First-principles data

In experiments on NiSi (Pnma), the volume is 12.15 Å³/atom (diffraction).
Task: estimate the HSE result for MnP-type NiSi (Pnma).
Answer: volume 11.8 Å³ per atom

Task: estimate the GGA-PBE result for hexagonal Ce2O3.
Answer: spin moment of Ce 0.81 μB

As measured, VCsO3 (Pbcm) has an optical gap of 3.37 eV (powder, indirect transition, Tauc plot).
Q: What does HSE give for VCsO3 (Pbcm, orthorhombic) (remark: it relaxed far from the starting structure)?
A: The calculated band gap is 4.72 eV.

Task: estimate the rev-vdW-DF2 result for ZnS2 (Pa-3).
Answer: volume 17.6 Å³ per atom

Q: What does revPBE+D3 give for rubidium-intercalated graphite (RbC8)?
A: The volume is 13.3 Å³ per atom.

Experiment gives ScB2 (P6/mmm) a Young's modulus of 480 GPa (experiment quoted from Levchenko et al.).
Task: estimate the rev-vdW-DF2 result for AlB2-type ScB2 (P6/mmm, hexagonal).
Answer: isotropic shear modulus 198 GPa, isotropic Young's modulus 444 GPa, isotropic Poisson's ratio 0.121, elastic constant C11 501 GPa, elastic constant C12 50.3 GPa and elastic constant C13 71.5 GPa

In the lab, Fe2B2O5 (P-1) shows a = 3.231, b = 6.157, c = 9.355 Å (single crystal, single-crystal diffraction, on the paper's own axes).
Task: estimate the GGA-PBEsol result for Fe2B2O5 (P-1, triclinic).
Answer: lattice constant a 3.061 Å, lattice constant b 6.479 Å, lattice constant c 8.823 Å, cell angle α 102.71 degrees, cell angle β 88.26 degrees and cell angle γ 94.38 degrees

Q: What does PBE0 give for orthorhombic PdSe2 (geometry optimized with r2SCAN)?
A: The calculated least direct gap is 2.23 eV.